Simulation summary

formula  symmetry  system  functional  result  expt.
C3BrN  P21/m  -  HSE06+D3  a 5.214 angstrom; unit cell dimension b 6.453 angstrom; unit cell dimension c 6.098 angstrom; crystallographic density D$_x$ 2.110 g/cm3; average nearest-neighbor distance ⟨d$_{NN}$⟩ 1.300 angstrom; conventional unit cell angle β 94.53 degrees  -
RuPd$_5$  No. 12  under uniaxial strain of -1.6% in the [100] direction  r2SCAN  a 4.684 angstrom; unit cell dimension b 8.318 angstrom; unit cell dimension c 4.741 angstrom; crystallographic density D$_x$ 12.00 g/cm3; average nearest-neighbor distance ⟨d$_{NN}$⟩ 2.713 angstrom; shortest bond length from Pd to its first coordination sphere 2.706 angstrom  -
Nb$_5$Si$_3$  No. 140  P = 8 GPa  r2SCAN  a 6.510 angstrom; unit cell dimension c 11.73 angstrom; crystallographic density D$_x$ 7.335 g/cm3; average nearest-neighbor distance ⟨d$_{NN}$⟩ 2.537 angstrom; shortest bond length from Nb to its first coordination sphere 2.558 angstrom; largest Nb–ligand distance in the first coordination shell 3.206 angstrom  Nb5Si3 (I4/mcm) at ambient pressure: density = 7.16 g/cm³; Nb5Si3 (β, tetragonal, I4/mcm) at ambient pressure: a = 10.01, c = 5.07 Å
C32H22O2  P21/c  -  HSE06+D3  a 5.665 angstrom; unit cell dimension b 7.559 angstrom; unit cell dimension c 25.33 angstrom; crystallographic density D$_x$ 1.349 g/cm3; average nearest-neighbor distance ⟨d$_{NN}$⟩ 1.145 angstrom; conventional unit cell angle β 95.72 degrees  a = 5.729 Å (single crystal, 100 K, single-crystal X-ray diffraction, on the paper's own axes)
C$_8$H$_8$O$_2$Te$_2$  No. 2  biaxially strained by -1% in the (001) plane  HSE06+D3  a 4.047 angstrom; unit cell dimension b 5.868 angstrom; unit cell dimension c 10.52 angstrom; crystallographic density D$_x$ 2.667 g/cm3; average nearest-neighbor distance ⟨d$_{NN}$⟩ 1.240 angstrom; shortest bond length from Te to its first coordination sphere 2.065 angstrom  -
Sn$_3$Ge$_4$Si$_3$  No. 44  biaxially strained by +0.75% in the (001) plane  HSE06  a 4.184 angstrom; unit cell dimension b 4.184 angstrom; unit cell dimension c 29.22 angstrom; crystallographic density D$_x$ 4.745 g/cm3; average nearest-neighbor distance ⟨d$_{NN}$⟩ 2.535 angstrom; shortest bond length from Si to its first coordination sphere 2.471 angstrom  -
La$_5$PAs$_4$  No. 71  -  r2SCAN  a 4.363 angstrom; unit cell dimension b 6.172 angstrom; unit cell dimension c 21.82 angstrom; crystallographic density D$_x$ 5.795 g/cm3; average nearest-neighbor distance ⟨d$_{NN}$⟩ 3.074 angstrom  -
stannite-type Cu$_2$CdGeTe$_4$  -  biaxially strained by +2.4% in the (001) plane  r2SCAN  a 6.332 angstrom; unit cell dimension c 11.64 angstrom; crystallographic density D$_x$ 5.854 g/cm3; average nearest-neighbor distance ⟨d$_{NN}$⟩ 2.633 angstrom; shortest bond length from Cu to its first coordination sphere 2.591 angstrom; largest Cu–ligand distance in the first coordination shell 2.591 angstrom  unstrained Cu2CdGeTe4 (tetragonal, I-42m): a = 6.114 Å (XRD), density = 6.05 g/cm³
C18H16N2O4  P-1  -1% biaxial strain in the (100) plane  HSE06+D3  a 5.784 angstrom; unit cell dimension b 7.896 angstrom; unit cell dimension c 8.678 angstrom; crystallographic density D$_x$ 1.426 g/cm3; average nearest-neighbor distance ⟨d$_{NN}$⟩ 1.121 angstrom; shortest bond length from C to its first coordination sphere 1.081 angstrom  C18H16N2O4 (P-1): a = 5.741, b = 8.219, c = 8.838 Å (single crystal, 293 K, single-crystal X-ray diffraction, on the paper's own axes)
La$_2$Pt$_4$InSi$_3$  No. 115  biaxially strained by +2% in the (001) plane  r2SCAN  a 4.422 angstrom; unit cell dimension c 10.03 angstrom; crystallographic density D$_x$ 10.65 g/cm3; average nearest-neighbor distance ⟨d$_{NN}$⟩ 2.645 angstrom; shortest bond length from In to its first coordination sphere 2.638 angstrom; largest In–ligand distance in the first coordination shell 2.638 angstrom  -
Sr$_2$SiO$_4$  No. 139  -  r2SCAN  a 3.709 angstrom; unit cell dimension c 12.26 angstrom; crystallographic density D$_x$ 5.263 g/cm3; average nearest-neighbor distance ⟨d$_{NN}$⟩ 2.031 angstrom  Sr2SiO4 (phase not stated): density = 4.506 g/cm³
PbSiP$_2$  No. 122  -  r2SCAN  a 6.689 angstrom; unit cell dimension c 8.096 angstrom; crystallographic density D$_x$ 5.450 g/cm3; average nearest-neighbor distance ⟨d$_{NN}$⟩ 2.426 angstrom  -